We ran PET-OMAD-S (machine-learned potential) on the calcium copper phosphide CaCu4P2 in P4_2/mnm and found that its atomic volume is 13.8 A^3/atom.
We ran r²SCAN+D3(BJ)-ATM on the copper rhodium selenide Cu2RhSe4 in P2/m and found that its atomic volume is 18.9 A^3/atom.
When K2Li2HfSe4 in C2/m is calculated with r²SCAN, the atomic volume is 24.2 A^3/atom.
We ran SevenNet-l3i5 (machine-learned potential) on O8P2Zn3 in P-1 and found that its atomic volume is 11.8 A^3/atom. As measured, O8P2Zn3 (C2/c) has a volume of 12.80 Å³/atom (diffraction).
When the La-Co-Zn compound La4Co2Zn3 in P2/m is calculated with r²SCAN, the atomic volume is 23.1 A^3/atom.
When the Sc-Zr-Bi compound ScZrBi in P4/nmm is calculated with r²SCAN, the atomic volume is 24.4 A^3/atom.
We ran PBEsol on the Ti-Nb-Mo-Al compound TiNb2Mo4Al in C2/m and found that its atomic volume is 15.7 A^3/atom.
When ordered Na2.5Li0.5BiO4 in Cmmm is calculated with r²SCAN, the atomic volume is 12.6 A^3/atom.
We ran r²SCAN50 on the lithium oxide LiO in P-6m2 and found that its atomic volume is 7.9 A^3/atom. In experiments on LiO (P63/mmc), the volume is 8.47 Å³/atom (diffraction).
When the Ta-W-Al compound Ta3W2Al6 in Cmmm is calculated with EAM (force field) (remark: doubtful: it relaxed to a cell whose proportions differ from the given one's by over 8%), the atomic volume is 17.8 A^3/atom.
When Ba2CaO3 in Immm is calculated with SCAN+rVV10, the atomic volume is 18.5 A^3/atom.
We ran PET-OMAD-S (machine-learned potential) on the Sc-Ir-In compound Sc3Ir2In3 in P-62m and found that its atomic volume is 19.2 A^3/atom.